AlScLuLaO6 (space group R3, no. 146) | MACE-MPA-0 (machine-learned potential) | average volume per atom 12.9 Å³ per atom
GaInS2 (space group P-6m2, no. 187), +1.5% uniaxial strain along [0001] | PBE+D3(BJ) | ΔE vs. the undeformed cell 0.423 meV per atom | longitudinal stress in uniaxial tension (+) or compression (−) 0.479 GPa
Cs2LiGaH4F2 (space group C2/m) | PBEsol | lowest ω_opt(Γ) (< 0 if imaginary) 50.18 cm⁻¹ | orientationally averaged electronic relative permittivity ε_r,∞ 3.202 | directionally averaged long-wavelength refractive index 1.789
ScYAlN3 (space group Imm2) | LDA | average volume per atom 11.2 Å³ per atom
AuLiSe (space group P63/mmc, no. 194), on the lattice of LiAuTe | BLYP (remark: doubtful: it relaxed to a cell whose proportions differ from the given one's by over 8%) | calculated band gap 0.00 eV
NiCuIn (space group P3m1) | SevenNet-0 (machine-learned potential) | average volume per atom 14.3 Å³ per atom
tetrabromogermane (space group P21/c, no. 14), +3% biaxial strain in the (001) plane | CHGNet 0.3.0+D3(BJ) (machine-learned potential) | average volume per atom 34.2 Å³ per atom [experiment: unstrained GeBr4 (P21/c): volume 34.68 Å³/atom (93 K, diffraction)]
wurtzite magnesium monoxide, +2% biaxial strain in the (11-20) plane | rigid-ion Morse (force field) | ΔE vs. the undeformed cell 3.570 meV per atom | average in-plane stress (tensile positive) 2.528 GPa